Task: estimate the DFT (r2SCAN) result for a (001)-oriented surface of URh6Sn (P4/mmm).
Answer: specific surface energy 1.67 J/m²

Task: estimate the DFT (r2SCAN) result for V13S16 (P-1).
Answer: density 4.09 g/cm³, formation energy with respect to competing phases 13 meV per atom and cohesion energy 5.02 eV per atom

Task: estimate the DFT (LDA) result for Ti2GaGe (P4/mmm).
Answer: bulk modulus K 140 GPa

Q: What does DFT (r2SCAN) give for Mg3FeO4 (Pm-3m)?
A: The calculated Eg is 1.03 eV.

Task: estimate the r²SCAN+U+rVV10 result for Cu5Al5GeO12 (P2/m).
Answer: bulk modulus K 171 GPa

Task: estimate the DFT (r2SCAN) result for GaSiCN (Pmc21).
Answer: density 4.79 g/cm³ and cohesion energy 5.46 eV per atom

Task: estimate the DFT (r2SCAN) result for BeCN2 (I-4m2).
Answer: rigidity modulus 39 GPa and elastic modulus (E) 107 GPa

Task: estimate the r²SCAN+rVV10 result for CsAgTe (Cmcm).
Answer: net magnetic moment μ 0.00 μB/atom

Q: What does a hybrid's calculation of manganese's light (HSE06 ΔSCF on r²SCAN+U's structure, scaled to measurement) give for SrTa2O6 (P-31m) (ion: Mn2+, site: Sr)?
A: The emission energy Eem of Mn²⁺ is 2.53 eV.

Task: estimate the G₀W₀@r²SCAN result for Sr3Mg2As2Se2 (R-3m) (start: r²SCAN).
Answer: smallest vertical quasi-particle gap at the G₀W₀ level with an r²SCAN reference 3.33 eV and difference between the direct and fundamental band gaps (G0W0 from r2SCAN) 0.57 eV

Task: estimate the r²SCAN+rVV10 result for ordered Ga0.25Al0.75Sb (R3m).
Answer: density 4.56 g/cm³, formation energy with respect to competing phases 1 meV per atom and cohesion energy 3.40 eV per atom

Q: What does hybrid DFT (HSE06) give for Ga2GeO5 (P-1)?
A: The calculated Eg is 4.61 eV.